Computed values

| Compound | Symmetry | Case | measured | Functional | Result |
|---|---|---|---|---|---|
| Sr2Cu2ZnO2Se2 | I4/mmm, No. 139 | - | - | DFT-r2SCAN | minimum optical phonon frequency ω_min at the Γ point (imaginary modes negative) 38.35 1/cm |
| Ag2HgGeSe2Te2 | Fmm2 | -3% uniaxial strain along [100] | - | PET-MAD-S 1.6 (machine-learned potential) | minimum optical phonon frequency ω_min at the Γ point (imaginary modes negative) 18.92 1/cm |
| alpha-ZnP2 | P43212 | +1.5% shear strain between [001] and [100] | unstrained ZnP2 (P41212): refractive index = 3.28 (single crystal, at 632.8 nm, in the basal plane, 293 K) | DFT-PBEsol | minimum optical phonon frequency ω_min at the Γ point (imaginary modes negative) 57.51 1/cm; average ε∞ 10.32; isotropically averaged refractive index n(λ → ∞) 3.212 |
| Sc2TeSe | R-3m, No. 166 | - | - | PET-OMat-S (machine-learned potential) | minimum optical phonon frequency ω_min at the Γ point (imaginary modes negative) 113.3 1/cm |